DFT results

Measurements on BaIn2O4 (monoclinic, P21/c) find a band gap of 2.8 eV (powder, diffuse reflectance). Within HISS+SOC, hexagonal barium indium oxide BaIn2O4 in P6322, No. 182 is found to have a theoretical band gap of 3.54 eV.
Within HSEsol, orthorhombic calcium gold silicide CaAu2Si2 in Fmmm, No. 69 is found to have a theoretical band gap of 0.00 eV.
Experimentally, unstrained Ta2Si (I4/mcm) has a band gap of 0 eV (metallic, no gap). Within HISS, trigonal tantalum silicide Ta2Si in P-3m1, No. 164 (-1% biaxial strain in the (10-10) plane) is found to have a theoretical band gap of 0.00 eV.
Within GW (G0W0@r²SCAN), rhombohedral GaBP2 in R3m, No. 160 (+3% biaxial strain in the (0001) plane) is found to have a theoretical band gap of 1.61 eV.
cubic CsGeBr3 in Pm-3m was studied in B3LYP, where its theoretical band gap equals 2.00 eV.
orthorhombic NaLi5H4At2 in C222, No. 21 was studied in WC, where its theoretical band gap equals 2.83 eV.
Within GFN1-xTB (tight binding), trigonal Zr3S2Se4 in P-3m1, No. 164 (+2% biaxial strain in the (0001) plane) (remark: doubtful: it relaxed to a cell whose proportions differ from the given one's by over 8%) is found to have a theoretical band gap of 0.04 eV.
Within HSE06, tetragonal sodium potassium silver oxide NaK2AgO2 in I4/mmm, No. 139 is found to have a theoretical band gap of 2.39 eV.
Within EV93, rhombohedral CdIn2SiO6 in R3, No. 146 is found to have a theoretical band gap of 1.83 eV.
Within HSE06, AlInGa2N3As in Cm is found to have a theoretical band gap of 0.97 eV.
As measured, CoB (Pnma) has a band gap of 0 eV (a metal, no gap). CoB in Pnma was studied in TM, where its theoretical band gap equals 0.00 eV.
orthorhombic niobium tungsten molybdenum carbide NbW2MoC4 in Cmm2, No. 35 was studied in HSE12s+SOC, where its theoretical band gap equals 0.00 eV.
In the lab, unstrained MgGa2Se4 (R-3m) shows a band gap of 2.2 eV (290 K, optical absorption). rhombohedral magnesium gallium selenide MgGa2Se4 in R-3m, No. 166 (on the lattice of MgAl2Se4) was studied in r²SCAN+D3(BJ), where its theoretical band gap equals 0.85 eV.
Within HISS, tetragonal CuAuZnGeS4 in I-4, No. 82 is found to have a theoretical band gap of 2.19 eV.
Within r2SCAN, Hg4MgS4Se in R3m is found to have a theoretical band gap of 0.17 eV.
Within HISS, monoclinic ZrHf2S2Se4 in C2, No. 5 is found to have a theoretical band gap of 1.55 eV.
Within GAM, trigonal beryllium cadmium zinc oxide Be2CdZnO4 in P3m1, No. 156 is found to have a theoretical band gap of 0.91 eV.
Within HSE06, NbPdS2 in P-6m2 is found to have a theoretical band gap of 0.00 eV.
In experiments on Cd0.5Zn0.5S0.5Se0.5 (wurtzite, P63mc), the band gap is 2.45 eV (film, 300 K, optical transmission). Within r²SCAN+rVV10, hexagonal CdZnSSe in P-6m2, No. 187 is found to have a theoretical band gap of 0.64 eV.
Within HSE06+D3, Ca2Ga2Se5 in P-3m1 is found to have a theoretical band gap of 0.89 eV.
Within TASK, trigonal indium gallium nitride In2GaN3 in P-3m1, No. 164 (-1.5% uniaxial strain along [0001]) (remark: doubtful: the run may have ended in a false, metastable or unconverged electronic or spin state) is found to have a theoretical band gap of 1.38 eV.
Measurements on unstrained Ag2CdSiS4 (Pmn21) find a band gap of 2.56 eV (powder, diffuse reflectance). Ag2CdSiS4 in Pmn21 (+2.4% biaxial strain in the (010) plane, other dimensions held) was studied in DD-PBE0, where its theoretical band gap equals 2.24 eV.
tetragonal gadolinium tin carbide GdSnC in P4/nmm, No. 129 (on the lattice of GdSnO) was studied in PBEsol, where its theoretical band gap equals 0.00 eV.
fluorite-type HgF2 was studied in GW (G0W0@PBE), where its theoretical band gap equals 2.63 eV.
In the lab, CdAl2S4 (I-4) shows an optical gap of 3.94 eV (assuming a direct transition, at 85 K, from optical transmittance and reflectance, on a single crystal). rhombohedral cadmium aluminum sulfide CdAl2S4 in R-3m, No. 166 (on the lattice of MgAl2S4) was studied in rVV10, where its theoretical band gap equals 1.39 eV.
Within r2SCAN, trigonal Ga8P4As3Sb in P3m1, No. 156 (on the lattice of In8P4As3Sb) is found to have a theoretical band gap of 0.00 eV.
tetragonal Ta2Ru intermetallic in P4/mmm, No. 123 was studied in HSE12, where its theoretical band gap equals 0.00 eV.
cubic barium titanium tin oxide Ba2TiSnO6 in Fm-3m, No. 225 was studied in WC, where its theoretical band gap equals 3.00 eV.
Within optB88-vdW, monoclinic La4Ti4SiGeO18 in Cm, No. 8 is found to have a theoretical band gap of 2.85 eV.
monoclinic CsRbPbZn2S4 in Cm, No. 8 was studied in HSE06, where its theoretical band gap equals 2.34 eV.
Within r²SCAN+rVV10, RuC2 in Immm is found to have a theoretical band gap of 0.00 eV.
orthorhombic ordered Sn0.4Ge0.3Si0.3 in Imm2, No. 44 was studied in HSE06 (remark: doubtful), where its theoretical band gap equals 0.31 eV.